DFT results

Calculations on TaNCl (space group Pmmn) (compare: mixture) with RPBE yield a V0 (RPBE) of 22.01 Å³ per atom and a RPBE formation energy of -1.060 eV per atom. With DFT-r2SCAN, we obtain for D022-ScAl3 (space group I4/mmm) a formation enthalpy of -0.38 eV per atom. When ScAl3 (L12 ordered cubic, Pm-3m) is measured, the formation enthalpy is -0.451 eV/atom (300 K). Calculations on Ra2AcSbO6 (space group I4/m) with r2SCANh yield a formation enthalpy of -2.77 eV per atom. Calculations on Tl2CrCl4 (space group Cmce) with r2SCAN+rVV10 (remark: the magnetic order is undecided) yield a net magnetization of 0.57 μ_B/atom.